C3H14N2O11S2U (P-1): theory against experiment

Volume. Calculations give 8.96 Å³/atom with r2SCAN+rVV10. Experiment gives 9.16 Å³/atom (150 K, diffraction).